DFT results

stishovite (SiO2), at 4 GPa; BKS (force field); atomic volume 7.6 A^3/atom; vs experimental value: SiO2 (P42/mnm) at ambient pressure: volume = 7.79 Å³/atom (diffraction)